DFT results

NiPt8(100) surface (I4/mmm), 4.1 Å thick; HSE06; computed VBM–CBM gap: 0.00 eV
B2CrTa2 (P4/mbm), substitutional carbon impurity at the boron site (C_B), 1 out of 12; r2SCAN+rVV10; energy of substitution: 1.18 eV
AuBi3Cu5Sn3 (P3m1), neutral vacant tin site (Va_Sn) (site 2 of 3), supercell size: 36 atoms, reference: pure elements; r²SCAN; energy of formation: 1.23 eV
Ag2AsS4Tl(100) surface (I222), 10.0 Å thick; HISS (remark: doubtful: the cells may differ in a second way, such as a distortion that only some of them made, so their differences needn't come from the stated change); E_vac − E_CBM: 3.77 eV
CaCu2Ga4Y(110) surface (Amm2), 8.9 Å thick; PBEsol; electron work function: 3.41 eV
CdPb2SeTe2(110) surface (C2/m), 8.3 Å thick; r²SCAN; E_surf: 0.20 J/m²
B3ReU (P63/mmc), substitutional lanthanum impurity at the uranium site (La_U), 1 out of 6; r²SCAN; energy of substitution: 1.54 eV
InSn5 (Cmmm); PBEsol (remark: doubtful: it relaxed to a cell whose proportions differ from the given one's by over 8%); ΔEf: -0.01 eV/atom
Cu2NiPd(11-20) surface (R-3m), 5.2 Å thick; r²SCAN; net magnetic moment μ: 0.15 μ_B/atom
RuPdSi4 (R-3m); PET-MAD-S 1.6 (machine-learned potential); K0: 146 GPa
O4SbTa (Pnna), substitutional nitrogen impurity at the oxygen site (N_O) (2-fold site), doped with 3.12% nitrogen; PBEsol (remark: doubtful); computed largest gap near EF: 2.308 eV; vs lab value: undoped O4SbTa (Pna21): band gap = 3.7 eV (powder, diffuse reflectance)
BiHf4Ni4Sb3 (Fmm2); rVV10 (remark: doubtful: the average over energy may be far from the value at the Fermi level itself, and can even change the other way); N(E) within ~0.4 eV of EF: 0.635 states/eV per atom
Pd7GaAs2 (I4/mmm), neutral Pd interstitial, 30-atom cell; r²SCAN (remark: doubtful: a reported test of magnetic order or of stability may not show what is said of it); largest host-atom relaxation distance: 1.854 angstrom
HfO4Zr (I41md), substitutional bismuth impurity at the hafnium site (Bi_Hf), 1 out of 4; HSE06; unit-cell edge length a: 7.224 angstrom; cell length c: 10.53 angstrom; mean distance between the dopant and its 4 nearest neighbours: 2.172 angstrom; relative variation of the volume per atom: 3.137 %
Au5Sn (R32), Nb substituting for Au (next to 10 Au and 2 Sn), 1 in 20; PBEsol; N(E) within ~0.4 eV of EF: 0.377 states/eV per atom
AuMg2Y(100) surface (Cmcm), 10.9 Å thick; BEEF-vdW; computed VBM–CBM gap: 0.00 eV
AlGaNP (Pmc21), substitutional oxygen impurity at the nitrogen site (O_N), 1 out of 8; r²SCAN; unit-cell edge length a: 3.596 angstrom; unit-cell edge length b: 6.032 angstrom; cell length c: 5.655 angstrom; mean distance between the dopant and its 4 nearest neighbours: 2.147 angstrom; relative variation of the volume per atom: 1.512 %
AuLaO(101) surface (P4/nmm), 14.1 Å thick; r2SCAN+D3(BJ)-ATM; IP: 4.27 eV
FeRh14V (P4/mmm), neutral iron on the rhodium site (Fe_Rh) (site 2 of 5), 32-site supercell; PBEsol; N(E) within ~0.4 eV of EF: 1.138 states/eV per atom; near-EF spin polarization: 3.92 %; total spin magnetic moment of the cell: 9.453 Bohr magnetons; max. atomic spin moment ms: 3.022 Bohr magnetons
Ba4SeTe3 (Cmmm), neutral vacant tellurium site (Va_Te) (site 2 of 2), 32-site supercell; r2SCAN+D3(BJ) (remark: doubtful: the moment doesn't fit the electron count, so bands are partly filled on this k-mesh); total spin magnetic moment of the cell: 0.817 Bohr magnetons; max. atomic spin moment ms: 0.020 Bohr magnetons
CdS2SeZn2(11-20) surface (R3m), 5.9 Å thick; HSE06; mean nearest-neighbour distance: 2.353 angstrom; slab thickness between the outermost nuclei: 4.691 angstrom; shortest nearest-neighbor distance: 2.258 angstrom
BrCl2MnRb (I4/mcm), neutral vacant rubidium site (Va_Rb), 40-site supercell; r²SCAN (remark: doubtful: the moment doesn't fit the electron count, so bands are partly filled on this k-mesh); computed largest gap near EF: 3.168 eV; computed E_LUMO − E_HOMO: 0.000 eV
B2 MnNi (Pm-3m), substitutional aluminum impurity at the manganese site (Al_Mn), 1 out of 16; SevenNet-l3i5 (machine-learned potential); energy of substitution: -1.05 eV
IrPdSnZn (I-4m2), neutral vacant tin site (Va_Sn), supercell size: 32 atoms, reference: pure elements; PBEsol; energy of formation: 1.62 eV
2H-S2W (P63/mmc), substitutional iridium impurity at the tungsten site (Ir_W), 1 out of 8; SevenNet-0+D3(BJ) (machine-learned potential); energy of substitution: 2.04 eV
CoCuRu2(11-20) surface (P-6m2), 7.8 Å thick; r²SCAN; electron work function: 4.33 eV
Ba3Zn4Ga2 (C2/m); MACE-MPA-0 (machine-learned potential); shear modulus (VRH average): 12.65 GPa; Young's modulus (Voigt–Reuss–Hill average): 32.65 GPa; Poisson's ratio (Hill): 0.291
LiCaBi (Pnma), (100) surface, 11.5 Å film; HSE12s; E_vac − E_CBM: 2.82 eV
Co13Ni3 (Amm2), neutral vacant nickel site (Va_Ni) (next to 10 Co and 2 Ni), nickel-rich, 32 atoms/cell; r²SCAN; energy of formation: 1.88 eV
AuMoZr2(110) surface (P4/mmm), 4.8 Å thick; PBEsol (remark: doubtful); N(E) within ~0.2 eV of EF: 0.848 states/eV per atom
FeGe2RuSr(100) surface (I-4m2), 4.1 Å thick; HSE06; net magnetic moment μ: 0.63 μ_B/atom
Bi2CsNa5 (P3m1); LDA (remark: doubtful: it includes the strain energy of another functional's geometry); ΔEf: -0.43 eV/atom